* ordered Mg0.75Cd0.25S (P-43m), -1.5% [001] uniaxial strain: r²SCAN atomic volume 23.2 Å³ per atom
* ordered Mg0.75Cd0.25 (Pm-3m): optB88-vdW atomic volume 21.8 Å³ per atom
* ScBiO3 (R-3), at 2 GPa: PBEsol atomic volume 13.4 Å³ per atom [experimental value: ScBiO3 (C2) at ambient pressure: volume = 13.73 Å³/atom (diffraction)]
* Si4GeSn3 (P2), -1.2% uniaxial strain along [001]: HSE06 atomic volume 25.3 Å³ per atom